First-principles data

compound  space group  case  theory  remark  result  measured
WAlO<sub>4</sub>  C2/m  -  HSE  -  lowest optical phonon at the zone centre (negative if imaginary) 160.2 cm⁻¹  -
BeNaAgSiSe<sub>4</sub>  I-4  -1.6% uniaxial strain along [110]  GGA-PBEsol  -  lowest optical phonon at the zone centre (negative if imaginary) 35.20 cm⁻¹; mean electronic relative permittivity 6.922; long-wavelength refractive index (mean over directions) 2.631  -
Ga<sub>2</sub>SeS  P3m1  +0.5% uniaxial strain along [1-100]  HSE06+D3(BJ)  -  volume 22.2 Å³/atom  -
Sr<sub>3</sub>CaAg<sub>6</sub>In<sub>2</sub>  Pm  -  r²SCAN  -  energy of formation -0.34 eV/atom  -
BeZnCd<sub>2</sub>S<sub>2</sub>Se<sub>2</sub>  Pm  -  AM05+U  -  mean electron mass 0.16 m_e  -
YSi<sub>2</sub>TaO<sub>8</sub>  I-4m2  -  r²SCAN  -  mean electron mass 2.10 m_e  -
ZrN  P-62m  -1.2% biaxial strain in the (0001) plane  r2SCAN-L  -  theoretical band gap 0.00 eV  unstrained ZrN (Fm-3m): band gap 0 eV (a metal, no gap)
Si<sub>2</sub>CGe  P-4m2  at 5 GPa  PET-MAD-S 1.6 (machine-learned potential)  -  volume 14.4 Å³/atom  -
LiNa<sub>2</sub>CuO<sub>2</sub>  I4/mmm  -  TASK  -  mean electron mass 2.74 m_e  -
Y4Au3Cd  P4/mmm  -  GGA-PBEsol  -  elastic constant C33 108.8 GPa; elastic constant C44 39.11 GPa; Poisson's ratio (Hill average) 0.327; longitudinal speed of sound in a polycrystal 3.660 km/s; transverse speed of sound in a polycrystal 1.855 km/s; elastic Debye temperature 217.5 K  -
Nb6C2ON3  Cm  -  GGA-PBEsol  -  volume 11.5 Å³/atom  -
NbPtMo<sub>2</sub>S<sub>8</sub>  P-6m2  -  HSE06+D3(BJ)  -  theoretical band gap 0.00 eV  -
Ga<sub>3</sub>Al<sub>4</sub>As<sub>7</sub>  I-4m2  -  PET-MAD-S 1.6+D3(BJ) (machine-learned potential)  -  energy of formation -0.53 eV/atom  -
K<sub>3</sub>Na<sub>3</sub>Sb<sub>2</sub>AsH<sub>3</sub>  R3  -  r²SCAN  -  mean electron mass 0.27 m_e  -
SnPtO<sub>4</sub>  P2/m  -  AM05  without LO-TO splitting  top optical phonon 728 cm-1  -
AuCdCuZn  F-43m  -  DFT-LDA  -  density of states within about 0.2 eV of the Fermi level 0.250 states/eV per atom; mean Fermi velocity 13.70 10⁵ m/s  -
Cd<sub>2</sub>Zn<sub>3</sub>S<sub>2</sub>Se<sub>3</sub>  Imm2  +0.5% biaxial strain in the (001) plane  r²SCAN  -  theoretical band gap 1.49 eV  -
Ba2AuSb  P4/mmm  -  r²SCAN  -  energy of formation -1.02 eV/atom  -
Li2InAlTe4  I-4  -  PET-MAD-S 1.6+D3(BJ) (machine-learned potential)  -  energy of formation -0.82 eV/atom  -
Li2TlI3  P-4m2  at 4 GPa  AM05  -  theoretical band gap 2.37 eV  -
AlN  -  -0.5% uniaxial strain along [0001]  HSE06+BSE  -  refractive index at 589 nm with excitons 2.206  unstrained AlN (wurtzite, P63mc): refractive index 2.2 (300 K)
Hf<sub>3</sub>Sb  Pm-3n  on the lattice of Ti3Sb  HSE  -  density of states within about 0.2 eV of the Fermi level 0.780 states/eV per atom  -
SrPbWO<sub>6</sub>  P312  -  optB86b-vdW  -  hole mass (harmonic mean over directions) 4.279 m_e  -
AgZrZnSn  Pmmm  on the lattice of MgZrZnSn  r²SCAN  -  density of states within about 0.2 eV of the Fermi level 0.339 states/eV per atom; mean Fermi velocity 6.582 10⁵ m/s; Drude plasma energy (mean over directions) 4.719 eV; resistivity times mean free path, ρλ (mean over directions) 16.26 10⁻¹⁶ Ω m²  -
Mg4Se3Te  Cm  -  HSE  -  volume 28.1 Å³/atom  -
In7NAs6  R3  -  GGA-PBEsol  -  lowest optical phonon at the zone centre (negative if imaginary) 52.84 cm⁻¹  -
Cs<sub>2</sub>CaCd<sub>2</sub>Se<sub>4</sub>  C2/m  -3% biaxial strain in the (010) plane  DD-r2SCANH  -  theoretical band gap 3.07 eV  -
CaMgAu<sub>2</sub>  P4/mmm  +1.2% shear strain between [100] and [001]  r²SCAN  -  mean distance to the nearest neighbour 2.918 Å; shortest distance from Au to its first shell of neighbours 2.852 Å; longest distance from Au to its first shell of neighbours 3.470 Å  -
GdVO<sub>4</sub>  P4/nbm  -2% uniaxial strain along [110]  MACE-MPA-0+D3(BJ) (machine-learned potential)  without LO-TO splitting  top optical phonon 787 cm-1  unstrained GdVO4 (I41/a): highest zone-centre phonon 830 cm⁻¹ (Raman)
La<sub>3</sub>CuGe<sub>3</sub>  Imm2  -1% biaxial strain in the (001) plane  r2SCAN+SOC  -  density of states within about 0.2 eV of the Fermi level 0.766 states/eV per atom  -
Mg<sub>3</sub>Cd<sub>5</sub>S<sub>8</sub>  R3m  -  GGA-PBEsol  doubtful  lattice thermal conductivity along the c axis at 300 K 6.113 W/(m K)  -
lithium nitrate  R32  -  SevenNet-0 (machine-learned potential)  -  energy of formation -0.99 eV/atom  LiNO3 (R-3c): formation enthalpy -482.9 kJ/mol (298.15 K, National Bureau of Standards evaluation of thermochemical measurements)